First-principles data

## monoclinic KO3Cl (space group P21/m)
DFT (r2SCAN) results
heat of formation: -0.8 eV/atom
observed: formation enthalpy -397.7 kJ/mol (298.15 K, National Bureau of Standards evaluation of thermochemical measurements)

## LiAu2 (space group P-3m1), neutral Li vacancy, under +1.2% of biaxial strain in the (0001) plane ({111} on the underlying cubic axes), 27-atom cell
r2SCAN+SOC results
remark: doubtful
average DOS within approximately ±0.4 eV of the Fermi level: 0.218 states/eV per atom

## cubic Na$_2$PtH$_6$ (space group #225), (110) slab, 5.1 Å film
TPSS results
electron affinity (EA): 1.8 eV

## monoclinic YSc$_5$N$_6$ (space group #12)
r2SCAN+rVV10 results
heat of formation: -2.2 eV/atom